Crystal; Symmetry; Case; Functional; Result; experimental value
Mg2SiGeO6; Cm, no. 8; neutral oxygen self-interstitial, pure-element reservoirs, 30-atom supercell; MACE-MPA-0 (machine-learned potential); formation energy 0.91 eV; -
SnGeSi8C10; Pm, no. 6; -; PET-MAD-S 1.6+D3(BJ) (machine-learned potential); bulk modulus 202 GPa; -
AlMoSi; P3_212, no. 153; -; PET-MAD-S 1.6 (machine-learned potential); volume 14.1 Å³/atom; -
In2GaSe3; P1; sheet, 2 layers; DFT (LDA); cleavage energy 0.23 J/m2; -
Ge2SnSiO8; P1, no. 1; -; DFT (PBEsol); mean distance from Sn to its 4 nearest neighbours 1.940 Å; -
VSiC2(11-20); R3m, no. 160; slab thickness = 7.7 Å; DFT (PBEsol); computed band gap 0.00 eV; -
Al6Co(001); C2/m, no. 12; slab thickness = 6.3 Å; DFT (r2SCAN); density of states within about 0.2 eV of the Fermi level 0.502 states/eV per atom; -
CuAu-type BiLi; -; germanium substitutional on bismuth, 1/16 substitution; DFT (r2SCAN); density of states within about 0.4 eV of the Fermi level 0.337 states/eV per atom; -
Cu3Ni(11-20); R-3m, no. 166; slab thickness = 7.4 Å; DFT (r2SCAN); work function 4.36 eV; -
LiBa3N; P63/mmc; -; hybrid DFT (HSE06); computed band gap 0.00 eV; -
CoLi2Cl4; Cmmm, no. 65; -; DFT (PBEsol); largest spin moment on one atom 2.475 μB; ordered moment = 2.19 μB (low temperature orthorhombic, for Co, 3.5 K, neutron powder diffraction)
TaSe2 (tantalum(IV) selenide); -; chlorine substitutional on selenium in a sheet, x_Cl = 4.17%; DFT (PBEsol); density of states within about 0.4 eV of the Fermi level 0.573 states/eV per atom; -